{"formula": "rhombohedral antimony(III) selenide", "sg": "R-3c", "xc": "PBEsol", "remark": "without LO-TO splitting", "highest phonon wavenumber at q = 0 (without LO–TO splitting) [cm^-1]": 184, "experimental value": "Sb2Se3 (Pnma): highest zone-centre phonon 213 cm⁻¹ (at 300 K, by Raman spectroscopy, on a single crystal)"}